Simulation summary

When La₂TiNbGe₂ in P4̄m2 is calculated with LDA, the volume is 21.8 Å^3/atom.

When L12 ZrRh₃ in Pm3̄m (+2.4% isotropic strain within the (111) plane) is calculated with r²SCAN, the volume is 15.7 Å^3/atom. As measured, unstrained ZrRh3 (Pm-3m) has a volume of 15.14 Å³/atom (diffraction).

When ordered Zr₀.₅Ti₀.₅Te₂ in C2/m (external pressure of 2 GPa) is calculated with HSE06+D3(BJ), the volume is 25.1 Å^3/atom.

When ZrSiC2 in P3m1 (at 5 GPa) is calculated with r²SCAN, the volume is 13.0 Å^3/atom.